Experimentally, GaS (3-layer polytype, R-3m) has a band gap of 2.55 eV (film, room-temperature photoluminescence). With GW (G₀W₀@PBE), we obtain for a C$_{\mathrm{S}}$ center in GaS (R-3m, no. 166) (1 in 14) a computed largest gap near E$_F$ of 1.280 eV and a computed ε(lowest unoccupied) − ε(highest occupied) of 0.967 eV. Calculations on a Cd$_{\mathrm{In}}$ center (site 2 of 2) in I$_5$In$_4$Tl (C2/m, no. 12) (1 in 12) with DD-r2SCANH (remark: doubtful) yield a computed largest gap near E$_F$ of 1.172 eV.